ordered Si$_{1.25}$Ge$_{1.75}$P$_{4}$ (P1)
functional: PET-OMAD-S (machine-learned potential)
lowest Γ-point phonon frequency excluding acoustic modes (imaginary reported as negative): 51.15 cm^-1

K$_{4}$PbI$_{6}$ (Pbam), uniaxial strain ε = +1% along [001]
functional: DFT-PBEsol
atomic volume: 40.8 Å³/atom

FePt$_{3}$B$_{4}$ (Pm)
functional: DFT-PBEsol
average Pt-site bond length (7 nearest neighbors): 2.376 Å

rocksalt NaH, +1% equibiaxial strain in (001)
functional: DFT-PBE
atomic volume: 14.4 Å³/atom
expt.: unstrained NaH (Fm-3m): volume 14.53 Å³/atom (diffraction)

Au$_{2}$PTe$_{3}$I$_{2}$ (Pm), -2% equibiaxial strain in (001)
functional: DFT-PBE
mean density of states in a window of roughly ±0.2 eV centred on E$_{F}$: 0.329 states/eV per atom
total energy per atom referenced to zero strain: 5.277 meV atom⁻¹
mean in-plane normal stress in the tension-positive convention: -1.383 GPa

FeCoPtNi (Pmmm)
functional: DFT (LDA)
remark: doubtful: it includes the strain energy of another functional's geometry
ΔE$_{f}$: -0.09 eV atom⁻¹

Zr$_{2}$Ni (I4/mcm)
functional: PET-OMAD-S (machine-learned potential)
remark: without LO-TO splitting
highest phonon wavenumber at q = 0 (without LO–TO splitting): 228 cm^-1

cubic perovskite cesium cadmium fluoride, +2% biaxial strain in the (001) plane, other dimensions held
functional: DFT-r2SCAN
remark: without LO-TO splitting
highest phonon wavenumber at q = 0 (without LO–TO splitting): 379 cm^-1

VTa$_{2}$NbO$_{8}$ (Pmmm)
functional: DFT-HSE06
magnetic moment: 0.23 μB/atom

cubic SrVO3 (Pm-3m)
functional: DFT-PBE
magnetic moment: 0.07 μB/atom

W2Se3Te, sheet
functional: DFT-PBE
ΔE$_{f}$: -0.42 eV atom⁻¹

MgPtAgGa (F-43m)
functional: PET-OMAD-S (machine-learned potential)
remark: without LO-TO splitting
highest phonon wavenumber at q = 0 (without LO–TO splitting): 254 cm^-1

Cd$_{2}$HgS$_{3}$ (I-4m2)
functional: DFT-r2SCAN
lattice parameter a: 4.178 Å
lattice constant c: 17.66 Å
crystallographic density D$_{x}$: 5.620 g/cc
mean nearest-neighbour distance: 2.551 Å
shortest Cd–neighbor distance in the first coordination shell: 2.547 Å
maximum distance from Cd to its first-shell neighbors: 2.550 Å

InBN$_{2}$ (Pmmn)
functional: MACE-MPA-0 (machine-learned potential)
atomic volume: 12.6 Å³/atom

TaWRu$_{2}$ (Pmmm), under an applied pressure of 5 GPa
functional: DFT (LDA)
mean density of states in a window of roughly ±0.2 eV centred on E$_{F}$: 0.997 states/eV per atom
average Fermi velocity: 4.496 10⁵ m/s

rocksalt ZrN (Fm-3m)
functional: BLYP
atomic volume: 12.6 Å³/atom
expt.: volume 11.99 Å³/atom (diffraction)

ordered Al$_{2}$Se$_{1.5}$Te$_{1.5}$ (P2/m), +0.75% equibiaxial strain in (001)
functional: PBE+D3(BJ)
maximum distance from Te to its first-shell neighbors: 2.876 Å
out-of-plane strain normal to (001): -0.909 %

LiNbO3 (P4mm)
functional: DFT-PBEsol
remark: doubtful: the cells may differ in a second way, such as a distortion that only some of them made, so their differences needn't come from the stated change
crystallographic density D$_{x}$: 3.954 g/cc
mean nearest-neighbour distance: 1.924 Å
lattice parameter a: 3.898 Å
lattice constant c: 4.086 Å
average Li-site bond length (12 nearest neighbors): 2.685 Å
expt.: LiNbO3 (trigonal 3m, R3c): density 4.64 g/cm³ (single crystal)

SnSi$_{2}$C$_{3}$ (I-4m2)
functional: DFT-PBEsol
atomic volume: 12.0 Å³/atom

MoN (P6$_{3}$/mmc), at the lattice parameters of NbN
functional: optB88-vdW
mean density of states in a window of roughly ±0.2 eV centred on E$_{F}$: 0.925 states/eV per atom
average Fermi velocity: 3.263 10⁵ m/s

InGaO$_{3}$ (R-3), under an applied pressure of 16 GPa
functional: DFT-PBEsol
lattice parameter a: 5.141 Å
lattice constant c: 13.64 Å
crystallographic density D$_{x}$: 7.420 g/cc
mean nearest-neighbour distance: 1.940 Å
shortest Ga–neighbor distance in the first coordination shell: 1.910 Å
maximum distance from Ga to its first-shell neighbors: 2.027 Å

EuNi2GaSi (I4mm)
functional: PET-OMat-S (machine-learned potential)
atomic volume: 16.6 Å³/atom

InNbO$_{4}$ (P-4m2), under an applied pressure of 2 GPa
functional: DFT-PBE
calculated direct band gap: 2.357 eV

Zr10CrSb5 (I422)
functional: PBE+SOC
mean density of states in a window of roughly ±0.4 eV centred on E$_{F}$: 0.836 states/eV per atom

In$_{2}$AlSb$_{3}$ (C222)
functional: DFT-r2SCAN
E − E(I-4m2 ordering): -2.808 meV atom⁻¹

TaNb2VC2 (Cm), +1.2% uniaxial strain along [100]
functional: DFT-PBEsol
mean density of states in a window of roughly ±0.2 eV centred on E$_{F}$: 0.405 states/eV per atom

AlGa$_{5}$N$_{6}$ (P-6m2)
functional: PET-OMat-S+D3(BJ) (machine-learned potential)
remark: without LO-TO splitting
highest phonon wavenumber at q = 0 (without LO–TO splitting): 782 cm^-1

ordered Hf$_{0.5}$Zr$_{0.5}$O$_{2}$ (Pc)
functional: mBJ
remark: doubtful
hole conductivity effective mass (directional harmonic mean): 2.721 m₀

1T-TiS$_{2}$
functional: r²SCAN+rVV10
atomic volume: 19.3 Å³/atom
expt.: volume 18.96 Å³/atom (diffraction)

TiSnO$_{4}$ (Pnc2)
functional: r²SCAN0
calculated direct band gap: 5.520 eV

Au$_{3}$In$_{4}$Sn$_{2}$ (P-3m1), P-3m1-type order, 67% pairs of dissimilar atoms
functional: PET-OMat-S (machine-learned potential)
Debye temperature from elastic constants: 140.5 K

Y$_{3}$Au$_{4}$ (R-3)
functional: DFT-r2SCAN
ΔE$_{f}$: -0.95 eV atom⁻¹